DFT results

formula & space group & system & theory & atomic volume [Å3/atom] & expt. \\
\hline
RuPrNaH6 & P4/nmm, tetragonal & - & GGA-PBEsol & 10.6 & - \\
Co2Ta2SiGe & Pm, monoclinic & - & MACE-MPA-0 (machine-learned potential) & 14.5 & - \\
AlInCaSe4 & I-4, tetragonal & +1% biaxial strain in the (100) plane & r²SCAN & 29.7 & - \\
Ni5Ba6S15 & R32, rhombohedral & - & GGA-PBEsol & 21.6 & - \\
D022 Pt3V & - & -2% uniaxial strain along [001] & SevenNet-0 (machine-learned potential) & 15.0 & unstrained Pt3V (I4/mmm): volume 14.58 Å³/atom (diffraction) \\
VLiNa2H6 & Fm-3m, cubic & - & PET-OMat-S (machine-learned potential) & 10.4 & - \\
MgAg2GeSe4 & C2 & - & GGA-PBEsol & 25.2 & - \\
Sc5GeSeS4 & C2/m, monoclinic & +2.4% biaxial strain in the (010) plane & HSE06 & 21.0 & - \\
Ga5In2 & R-3m, rhombohedral & - & GGA-PBEsol & 20.7 & - \\
orthorhombic WP & - & - & r²SCAN & 14.5 & volume 14.39 Å³/atom (diffraction) \\
Hg2MgSTe2 & I-4m2 & +0.5% biaxial strain in the (110) plane & GAM & 34.4 & - \\
Mo3Ru2Ni & P-6m2 & - & HSE06 & 13.9 & - \\
IrNbSr2O6 & Fm-3m, cubic & - & HSE06 & 12.6 & - \\
PdPt2IrSi4 & Pm, monoclinic & - & LDA & 14.4 & - \\
Al3Co3NbTa & P4mm, tetragonal & +1% biaxial strain in the (001) plane & r²SCAN & 13.8 & - \\
BiSb2Te3 & P-3m1, trigonal & - & rev-vdW-DF2 & 33.2 & - \\
Cd2Mg2CsAs3 & P-4m2, tetragonal & - & GGA-PBEsol & 26.5 & - \\
WMoNbSSe5 & Cm, monoclinic & +2.4% biaxial strain in the (001) plane & r2SCAN+D3(BJ) & 21.2 & - \\
Ti7Bi & I4/mmm & -3% biaxial strain in the (110) plane & r²SCAN & 17.4 & - \\
MoVB2 & P-1, triclinic & - & GGA-PBEsol & 9.6 & - \\
SnCdO2 & Pmm2, orthorhombic & at 4 GPa & r2SCAN+D3(BJ) & 15.6 & - \\
Ni3RuY4 & I4/mmm, tetragonal & -0.75% biaxial strain in the (001) plane & GGA-PBEsol & 18.5 & - \\
B4PAsSb2 & Amm2, orthorhombic & at 1 GPa & LDA & 14.9 & - \\
Ge3Si3N8 & R3, rhombohedral & -1.5% biaxial strain in the (0001) plane & GGA-PBEsol & 10.2 & - \\